Simulation summary

Calculations on Pb₂TiO(SeO₃)₂ClF [No. 4] with r²SCAN+rVV10 yield an atomic volume of 15.7 Å³ per atom. As measured, it has a volume of 15.90 Å³/atom (293 K, diffraction).

With r²SCAN+rVV10, we obtain for C₃H₅NS₂ [No. 2] an atomic volume of 10.8 Å³ per atom. As measured, it has a volume of 11.34 Å³/atom (120 K, diffraction).

Calculations on BaNiO₂ [No. 63] with r²SCAN+U yield an atomic volume of 15.7 Å³ per atom. Experiment gives BaNiO2 (Cmcm) a volume of 15.66 Å³/atom (diffraction).

Calculations on Y2NiOs3 [P63/mmc] with r2SCAN yield an atomic volume of 17.3 Å³ per atom.

Calculations on Rb₂WO₄ [No. 12] with r2SCAN yield an atomic volume of 20.4 Å³ per atom. Experiment gives it a volume of 20.38 Å³/atom (diffraction).

Calculations on C15 GdFe₂ with r2SCAN yield an atomic volume of 16.8 Å³ per atom.

With r2SCAN, we obtain for TiTaAlC [No. 186] an atomic volume of 14.0 Å³ per atom.

Calculations on MgMnTe2 [P-4m2] with r2SCAN yield an atomic volume of 32.6 Å³ per atom.

With r2SCAN, we obtain for CaPt₆Ga₄ [No. 187] an atomic volume of 16.4 Å³ per atom.

With r2SCAN, we obtain for Mg₂BeN₂ [No. 139] an atomic volume of 10.6 Å³ per atom.

Calculations on rock-salt ZnS [Fm-3m] with r2SCAN yield an atomic volume of 16.2 Å³ per atom. Experimentally, ZnS (4-layer polytype, P63mc) has a volume of 19.81 Å³/atom (diffraction).

With r2SCAN, we obtain for Lu₄Hf₃O₁₂ [No. 2] an atomic volume of 12.6 Å³ per atom.